Al4 In1 N6 Sc1 (Cm, No. 8), under biaxial strain of -1.5% in the (001) plane
functional: DFT (PBE)
remark: doubtful
hole effective mass (harmonic mean over directions): 1.711 m0

Ge
functional: DFT (PBE)
ρ_calc: 5.053 g/cm3
⟨d_NN⟩: 2.494 Å
a: 5.758 Å
average Ge-site bond length (4 nearest neighbors): 2.494 Å
measured: density = 5.33 g/cm³ (300 K), a = 5.658 Å (diamond, table headed low temperature)

Cr2 K1 La1 O6 (P4/mmm, No. 123)
functional: MACE-MPA-0 (machine-learned potential)
minimum optical phonon frequency ω_min at the Γ point (imaginary modes negative): -114.1 cm-1

Al1 Cu6 Ge1 (Pmm2, No. 25), under biaxial strain of -1% in the (100) plane
functional: DFT (r2SCAN)
mean density of states in a window of roughly ±0.2 eV centred on E_F: 0.264 states/eV per atom
total energy per atom referenced to zero strain: 2.141 meV atom⁻¹
avg. in-plane stress (+ = tension): -2.923 GPa

C1 Si1 (R-3m, No. 166), uniaxial strain ε = +1.6% along [11-20]
functional: AM05
calculated bandgap energy: 0.30 eV
measured: unstrained C1 Si1 (4H polytype, P63mc): band gap = 3.26 eV

Ba1 Cu1 F4 (Cmc2_1, No. 36), uniaxial strain ε = -1% along [001]
functional: PET-OMAD-S (machine-learned potential)
volume: 14.0 Å³ per atom
measured: unstrained Ba1 Cu1 F4 (Cmc21): volume = 14.46 Å³/atom (diffraction)

GaSb3STe5 (R3m)
functional: DFT (LDA)
volume: 28.4 Å³ per atom

Co2PtPd (Cmmm), +2% uniaxial strain along [001]
functional: EAM (force field)
uniaxial tensile stress (negative in compression): 3.132 GPa

Gd2 Sb2 Zn1 (Ibam, No. 72)
functional: PBE+U
magnetization M: 0.00 μ_B/atom

ordered In2.5Ga0.5N2As (P31m, No. 157)
functional: DFT (PBEsol)
minimum optical phonon frequency ω_min at the Γ point (imaginary modes negative): 55.40 cm-1

Al1 N4 Ti3 (P3m1, No. 156)
functional: DFT (PBEsol)
remark: without LO-TO splitting
highest Γ-point phonon frequency: 684 cm-1

ordered W0.5Mo0.5Se2, free-standing 2D crystal, uniaxially strained in-plane by +0.75%, normal to a shortest lattice vector
functional: HSEsol
ionization potential: 5.72 eV

ordered W0.25Mo0.75STe (Pm, No. 6), (001) biaxial strain, ε_∥ = +1.5%, ε_⊥ = 0
functional: PBE+D3(BJ)
mean density of states in a window of roughly ±0.4 eV centred on E_F: 0.364 states/eV per atom
total energy per atom referenced to zero strain: 6.073 meV atom⁻¹
avg. in-plane stress (+ = tension): 3.165 GPa

C1 N1 Zr2 (P4/mmm, No. 123)
functional: DFT (PBEsol)
ρ_calc: 7.066 g/cm3
⟨d_NN⟩: 2.305 Å

As2 Ga2 In1 P1 (P3m1, No. 156)
functional: DFT (r2SCAN)
remark: without LO-TO splitting
highest Γ-point phonon frequency: 331 cm-1

Ge2 O6 Sn1 Zr1 (Fm-3m, No. 225)
functional: MACE-MPA-0 (machine-learned potential)
volume: 13.8 Å³ per atom

Hf1 Mo3 N6 W2 (P-3m1, No. 164), under 4 GPa pressure
functional: DFT (PBEsol)
a: 2.848 Å
c: 17.11 Å
ρ_calc: 12.68 g/cm3
⟨d_NN⟩: 2.163 Å
shortest center-to-vertex distance in the Mo coordination polyhedron: 2.150 Å
first-shell Mo bond distance (max.): 2.186 Å

Ba1 S3 Sn1 (P6_3/mmc, No. 194)
functional: DFT (r2SCAN)
CBM effective mass: 0.68 m0

KCa4AsO3 (P-6m2), -3% biaxial strain in the (10-10) plane, other dimensions held
functional: HSE06@PBE
calculated bandgap energy: 2.12 eV

As1 Ni1 (Cmc2_1, No. 36)
functional: revPBE
remark: doubtful
formation energy from the elements: -0.18 eV/atom
measured: As1 Ni1 (hexagonal, P63/mmc): formation enthalpy = -72 kJ/mol (298 K)

alpha-MnTe
functional: DFT (PBE)
remark: not the ground state
magnetization M: 2.02 μ_B/atom

ordered In1.5Al0.5BAs3 (Cm, No. 8), under 2.5 GPa pressure
functional: MACE-MPA-0 (machine-learned potential)
volume: 22.1 Å³ per atom

Al2 Fe1 La3 O9 (P4/mmm, No. 123)
functional: DFT (PBEsol)
a: 3.773 Å
c: 11.39 Å
ρ_calc: 6.870 g/cm3
⟨d_NN⟩: 2.041 Å
shortest center-to-vertex distance in the La coordination polyhedron: 2.667 Å
first-shell La bond distance (max.): 2.686 Å

CuCdSe2 (R3m)
functional: PBE+SOC
remark: doubtful: it includes the strain energy of another functional's geometry
formation energy from the elements: -0.24 eV/atom

ordered Hf0.4Zr0.6C (R-3m, No. 166), uniaxial strain ε = -0.5% along [1-100]
functional: DFT (PBEsol)
mean density of states in a window of roughly ±0.2 eV centred on E_F: 0.149 states/eV per atom
total energy per atom referenced to zero strain: 0.436 meV atom⁻¹
uniaxial tensile stress (negative in compression): -2.120 GPa

MnRhGe (P-62m), -3% uniaxial strain along [1-100]
functional: DFT (PBEsol)
strain averaged over the two transverse directions: 1.229 %

chalcopyrite CdSnP2
functional: DFT (r2SCAN)
volume: 25.5 Å³ per atom

CdI2-type HfSe2
functional: PBE+D3(BJ)
a: 3.714 Å
c: 6.079 Å
ρ_calc: 7.693 g/cm3
⟨d_NN⟩: 2.666 Å
shortest interatomic distance involving Hf: 2.666 Å
measured: a = 3.745, c = 6.16 Å (hexagonal), density = 7.46 g/cm³

Sn (C2/m, No. 12), under 0.5 GPa pressure
functional: DFT (PBE)
volume: 28.1 Å³ per atom
measured: Sn (I41/amd) at ambient pressure: volume = 27.05 Å³/atom (diffraction)

TaN (P63/mmc)
functional: PET-OMAD-S (machine-learned potential)
bulk elastic modulus: 316 GPa
measured: TaN (phase not stated): bulk modulus = 288 GPa

GeMoO5 (Pmn21), +1.5% uniaxial strain along [010]
functional: DFT (PBEsol)
mean density of states in a window of roughly ±0.4 eV centred on E_F: 0.162 states/eV per atom
uniaxial tensile stress (negative in compression): 5.611 GPa

Mg1 O3 Ti1 (Pm-3m, No. 221)
functional: SevenNet-l3i5 (machine-learned potential)
remark: without LO-TO splitting
highest Γ-point phonon frequency: 614 cm-1
measured: Mg1 O3 Ti1 (R-3): highest zone-centre phonon = 714 cm⁻¹ (powder, 293 K, Raman spectroscopy)